Computed values

We ran PET-MAD-S 1.6 (machine-learned potential) on Cs$_{2}$AgTaSe$_{4}$ (Fddd, no. 70) (-1% uniaxial strain along [010]) and found that its average volume per atom is 35.6 Å³/atom.
We ran MACE-MPA-0 (machine-learned potential) on BaSrCrTaO$_{6}$ (F$\bar{4}$3m, no. 216) (at 4 GPa) (remark: not the ground state) and found that its average volume per atom is 12.9 Å³/atom.
We ran TM on orthorhombic AgCNS (-2% biaxial strain in the (001) plane) (remark: doubtful: it relaxed to a cell whose proportions differ from the given one's by over 8%) and found that its average volume per atom is 18.3 Å³/atom. Experimentally, unstrained AgCNS (Pnnm) has a volume of 20.16 Å³/atom (diffraction).
We ran r²SCAN on Sc$_{3}$Ni$_{2}$Zn (P4/mmm, no. 123) (+2.4% biaxial strain in the (100) plane) and found that its average volume per atom is 17.0 Å³/atom.
We ran HISS+SOC on pyrite-type GeO$_{2}$ and found that its average volume per atom is 8.4 Å³/atom. When GeO2 (P42/mnm) is measured, the volume is 9.20 Å³/atom (diffraction).
When Sn3Si6C (Imm2) (at 4 GPa) is calculated with OFR2, the average volume per atom is 20.6 Å³/atom.
We ran PBEsol on inverse spinel Mg$_{2}$SnO$_{4}$ (Imma, no. 74) and found that its average volume per atom is 11.6 Å³/atom.
When InGa$_{3}$Sb$_{2}$As$_{2}$ (Amm2, no. 38) is calculated with OFR2, the average volume per atom is 26.8 Å³/atom.
When LiH2I (Pmmn) is calculated with r²SCAN+D3(BJ), the average volume per atom is 20.3 Å³/atom.
When Ca$_{2}$YS$_{3}$ (P$\bar{3}$m1, no. 164) (-3% uniaxial strain along [0001]) is calculated with mBEEF, the average volume per atom is 22.5 Å³/atom.
We ran r²SCAN+SOC on Pb3MgSeTe3 (Amm2) and found that its average volume per atom is 32.3 Å³/atom.
We ran BEEF-vdW on Ba$_{2}$Ag$_{5}$LaSe$_{5}$S (Cm, no. 8) and found that its average volume per atom is 27.4 Å³/atom.